Computed values

crystal; space group; system; method; remark; result; experimental value
Ba4SeS2Te; Pmmm; +0.5% uniaxial strain along [001]; r2SCAN; -; ε(0) 16.3; -
AgZn2InSe4; #121; biaxially strained by -4.5% in the (001) plane; PET-OMat-S+D3(BJ) (machine-learned potential); -; minimum optical phonon frequency ω_min at the Γ point (imaginary modes negative) 33.60 cm^-1; -
K2AgOBr; #123; at the lattice parameters of K2NaOBr; GAM; without LO-TO splitting; ω_max(Γ) 321 cm^-1; -
wurtzite ZnS; -; ε_[1-100] = -1.5%, uniaxial; M05-2X; -; theoretical minimum direct band gap 5.764 eV; unstrained ZnS (2H, P63mc): band gap = 3.91 eV (2 K, gap at Gamma)
CoAsO4; #12; biaxially strained by -1.2% in the (100) plane; HSE06+D3(BJ); -; minimum optical phonon frequency ω_min at the Γ point (imaginary modes negative) 253.9 cm^-1; -
Hf4S2Se5Te; #156; -; rVV10; -; "density of states N(E) averaged over approximately E_F ± 0.4 eV 0.203 states/eV per atom; Voigt–Reuss–Hill shear modulus 22.48 GPa; polycrystalline Young's modulus (Hill) 55.69 GPa; C11 109.8 GPa; C12 23.13 GPa; C13 11.54 GPa"; -
Nb4InC2Te; P-6m2; -; r2SCAN-L; -; average volume per atom 16.1 Å3/atom; -
RuCoNiAl3; #99; -; HSE06; -; theoretical energy gap 0.00 eV; -
Ta2Se; #129; -; SCAN+rVV10; -; average volume per atom 18.8 Å3/atom; volume = 18.67 Å³/atom (diffraction)
HfTaNi6; #187; -; r2SCAN; -; resistivity ρ at 300 K 24.0 μΩ-cm; -
BaCuInSi2; I-4m2; -; MS-B86bl; -; average volume per atom 21.7 Å3/atom; -
Co5Ni; P4/mmm; -; r2SCAN; -; "density of states N(E) averaged over approximately E_F ± 0.2 eV 0.747 states/eV per atom; electron spin polarization in an energy window around E_F -65.05 %; maximum spin magnetic moment on a single atom 1.984 Bohr magnetons"; -